Compound & Symmetry & System & Functional & Volume [Å³/atom] & experiment \\
\hline
K3VS4 & Cmc21 & no spin & PBE & 29.2 & K3VS4 (Pnma): volume 27.56 Å³/atom (diffraction) \\
Rb$_{2}$AlF$_{5}$ & P4/mmm & - & HSE06 & 18.5 & - \\
Ni$_{2}$Bi$_{2}$Sb & P6$_{3}$/mmc & - & r2SCAN & 21.7 & - \\
La3Sb & Pm-3m & - & r2SCAN & 31.4 & - \\
Ba$_{2}$PdO$_{3}$ & Immm & - & r2SCAN & 17.5 & volume 17.39 Å³/atom (diffraction) \\
Li$_{10}$Be$_{2}$O$_{7}$ & P$\bar{1}$ & - & PBE & 8.4 & - \\
SiO$_{2}$ & Fdd2 & - & r²SCAN0 & 13.0 & SiO2 (P3121): volume 12.56 Å³/atom (diffraction) \\
HfNi3H4 & Pmn21 & - & r2SCAN & 7.9 & - \\
BeAl$_{2}$S$_{4}$ & Pc & - & r2SCAN & 19.4 & - \\
Ta$_{6}$Ni$_{7}$Ir$_{2}$Pt$_{5}$ & Cm & - & r2SCAN & 14.2 & - \\
SnGeF$_{8}$ & Amm2 & - & r²SCAN+rVV10 & 12.7 & - \\
TiPdAs & Pnma & - & PBE & 15.8 & - \\
SmCd$_{3}$ & P6$_{3}$/mmc & - & PBEsol & 23.4 & - \\
K$_{2}$Na$_{2}$SiSe$_{4}$ & Ibam & - & r²SCAN+rVV10 & 29.6 & - \\
La$_{2}$CdO$_{2}$Se$_{2}$ & P4$_{2}$/nmc & - & PBE & 22.6 & - \\
Sr$_{2}$CrO$_{4}$ & Fd$\bar{3}$m & - & r²SCAN+U & 15.0 & Sr2CrO4 (Pna21): volume 14.80 Å³/atom (diffraction) \\
AgTiBS$_{4}$ & Cmcm & - & r2SCAN & 17.3 & - \\
CsPbAlO4 & I-4 & - & PBE & 21.6 & - \\
CrNpS3 & Pnma & - & r2SCAN & 18.9 & - \\
BeMn$_{4}$Se$_{5}$ & I$\bar{4}$ & - & r²SCAN+rVV10 & 22.9 & - \\
NbIrGe & Pnma & - & PBE & 15.8 & volume 15.52 Å³/atom (diffraction) \\
RhO$_{2}$H & Pnnm & - & PBE+D3 & 8.2 & - \\
RaWO$_{4}$ & I4$_{1}$/a & - & r2SCAN & 18.0 & - \\
CsNO$_{2}$ & P3$_{1}$21 & - & r²SCAN+rVV10 & 19.4 & - \\